Calculated properties

| Formula | Space group | Case | Theory | Result | experiment |
|---|---|---|---|---|---|
| Cs2SnI2Br4 | I4/mmm | gap: G0W0, wavelength: 450, thickness: 500 | G₀W₀@r2SCAN | theoretical band gap by G0W0 to which the spectrum is moved 2.59 eV | Cs2SnI2Br4 (alloy, Fm-3m): band gap = 1.63 eV (film, from diffuse reflectance spectra) |
| LiCu3Ru2O6 | C2/m | - | r2SCAN linear response | magnon bandwidth by linear response 237 meV; Curie-Weiss temperature by linear response 364 K; magnon speed by linear response 5.1 km/s | - |
| BaPtZn | P6_3/mmc | - | DFT-r2SCAN | formation energy -0.74 eV/atom | - |
| Sr4FeRuO8 | Cmmm | - | r2SCAN+U | formation energy -2.54 eV/atom | - |